Computed values

formula; symmetry; case; theory; remark; result; measured
BaCuRuAs2; I-4m2; -; r2SCAN meta-GGA; -; near-Fermi-level density of states (DOS, window half-width ≈ 0.2 eV) 0.664 states/eV per atom; -
Be3La2P4; P-6m2; -; AM05; -; E_f -0.6 eV/atom; -
Y2ScGaN4; Cm; -; r2SCAN meta-GGA; -; "mass density 5.647 g/cm³; average nearest-neighbour interatomic distance 2.175 angstrom; lattice parameter along the a axis 10.84 angstrom; unit-cell parameter b 3.265 angstrom; c lattice constant 5.835 angstrom; cell angle beta (conventional cell) 97.03 degrees"; -
Nb4VC2N3; P-6m2; -; PET-MAD-S 1.6 (machine-learned potential); -; lowest zone-center optical phonon frequency (negative if imaginary) 95.37 cm⁻¹; -
GeC7; P-43m; -; GFN1-xTB (tight binding); -; "VRH shear modulus G 280.7 GPa; Hill-averaged Young's modulus 676.9 GPa; second-order elastic constant C11 694.5 GPa; second-order elastic constant C12 228.0 GPa; second-order elastic constant C44 317.7 GPa; Poisson's ratio (Voigt–Reuss–Hill average) 0.206"; -
L12 PdFe3; Pm-3m; -; DFT (PBE); -; B0 162 GPa; -
Ba4PbSn5O15; P4/mmm; under biaxial strain of +1% in the (001) plane; DFT (PBE); -; calculated smallest direct gap 0.902 eV; -
In4Ga2As3Sb3; C2; +1.2% axial strain in the [001] direction; PET-OMAD-S+D3(BJ) (machine-learned potential); -; "energy difference ΔE with respect to the unstrained lattice 0.506 meV atom⁻¹; uniaxial tensile stress (negative in compression) 0.498 GPa"; -
Zn3S2Se; P3m1; under biaxial strain of +1.2% in the (0001) plane; DFT (PBEsol); -; "lattice parameter along the a axis 3.902 angstrom; c lattice constant 18.75 angstrom; mass density 4.557 g/cm³; average nearest-neighbour interatomic distance 2.350 angstrom; shortest Zn nearest-neighbour distance 2.318 angstrom; d_max from Zn to its first coordination shell 2.443 angstrom"; -
PdAuSn8; C222; under biaxial strain of -3% in the (100) plane; r2SCAN meta-GGA; doubtful; "near-Fermi-level density of states (DOS, window half-width ≈ 0.2 eV) 0.377 states/eV per atom; energy difference ΔE with respect to the unstrained lattice 13.39 meV atom⁻¹"; -
ordered Ge1.5Si1.5N4; Cc; under biaxial strain of -1% in the (100) plane; PET-OMAD-S (machine-learned potential); -; average volume per atom 11 Å³/atom; -
Ba2ScTaO6; Pmm2; under biaxial strain of -1% in the (010) plane; B3LYP; -; calculated smallest direct gap 2.857 eV; unstrained Ba2ScTaO6 (Fm-3m): band gap = 4.66 eV (powder, diffuse reflectance)
Li4NbO4; I4/m; +1.5% biaxial strain in the (001) plane; DFT (PBEsol); doubtful: the k-mesh, or the interpolation on it, may be too coarse; near-Fermi-level density of states (DOS, window half-width ≈ 0.2 eV) 0.030 states/eV per atom; -
AlAsO4; I-4; +1.6% biaxial strain in the (001) plane; DFT (PBE); -; me* 0.65 m₀; -
ordered Ta0.5Nb0.5Co3; P4/mmm; -; DFT (PBE); doubtful: it includes the strain energy of another functional's geometry; E_f -0.2 eV/atom; -
Mg3TiNi2; Fd-3m; -; DFT (PBE); -; largest local magnetic moment (spin contribution) 0.000 μ_B; -